Simulation summary

Q: What does MACE-MPA-0 (machine-learned potential) give for YAgTe2 (P2/m)?
A: The min. optical phonon freq. at Γ (imag. as negative) is 35.24 cm-1.

Task: estimate the HISS result for NbW4Mo (C2/m) (+3% [010] uniaxial strain).
Answer: min. optical phonon freq. at Γ (imag. as negative) 165.2 cm-1

Task: estimate the HSE06 result for Ba2CdCu (R3m).
Answer: min. optical phonon freq. at Γ (imag. as negative) 41.00 cm-1

Task: estimate the r2SCAN result for 2H-CuAlO2 (P63/mmc).
Answer: min. optical phonon freq. at Γ (imag. as negative) 77.20 cm-1, mean high-frequency relative permittivity 5.251, mean long-wavelength refractive index 2.292 and refractive index difference n_e − n_o -0.359
Experiment gives CuAlO2 (R-3m) an electronic permittivity of 3.6 (single crystal, along c, refractive index from interference fringes).

Task: estimate the r2SCAN result for B3 ZnO (-0.8% [110] uniaxial strain).
Answer: min. optical phonon freq. at Γ (imag. as negative) 389.1 cm-1

Task: estimate the PET-OMAD-S (machine-learned potential) result for Pt5Ga (Cmmm).
Answer: min. optical phonon freq. at Γ (imag. as negative) 89.93 cm-1

Task: estimate the PBEsol result for BaNbP2O8 (C2/m) (+2.25% [100] uniaxial strain).
Answer: min. optical phonon freq. at Γ (imag. as negative) 50.64 cm-1

Task: estimate the r²SCAN+D3(BJ) result for As2Se3 (Pnma).
Answer: min. optical phonon freq. at Γ (imag. as negative) 10.32 cm-1

Task: estimate the MACE-MPA-0 (machine-learned potential) result for BaMgPdCd (R3m).
Answer: min. optical phonon freq. at Γ (imag. as negative) 58.51 cm-1

Q: What does PBEsol give for Y3Ru2Ni (P4/mmm) (-1% biaxial strain in the (110) plane)?
A: The min. optical phonon freq. at Γ (imag. as negative) is 65.66 cm-1.

Task: estimate the PBEsol result for ZrMo3CN (Imm2).
Answer: min. optical phonon freq. at Γ (imag. as negative) 130.6 cm-1, e-ph coupling constant 0.597 and mean free path l_e of conduction electrons at 300 K 3.596 nm

Task: estimate the r2SCAN result for CsBi2F7 (Cmmm) (at 7.5 GPa).
Answer: min. optical phonon freq. at Γ (imag. as negative) -133.3 cm-1, mean high-frequency relative permittivity 2.852 and mean long-wavelength refractive index 1.689

Q: What does PBEsol give for ordered Mg0.5Zn0.5O (I-42d)?
A: The min. optical phonon freq. at Γ (imag. as negative) is 148.5 cm-1, the lattice thermal conductivity (κ_xx + κ_yy + κ_zz)/3 at 300 K is 26.76 W m-1 K-1, the lattice contribution to the thermal conductivity normal to the c axis at 300 K is 26.02 W m-1 K-1, the c-axis lattice thermal conductivity at 300 K is 28.24 W m-1 K-1 and the isotropic average of the lattice thermal conductivity tensor at 300 K in the absence of isotopic disorder is 28.30 W m-1 K-1.

Q: What does PBEsol give for Sn8PbSi (I-4)?
A: The min. optical phonon freq. at Γ (imag. as negative) is 41.47 cm-1.

Task: estimate the r2SCAN result for Ag4ZnCuAl2 (Cmmm).
Answer: min. optical phonon freq. at Γ (imag. as negative) 20.47 cm-1

Task: estimate the r2SCAN result for L12 AgCu3.
Answer: min. optical phonon freq. at Γ (imag. as negative) 126.6 cm-1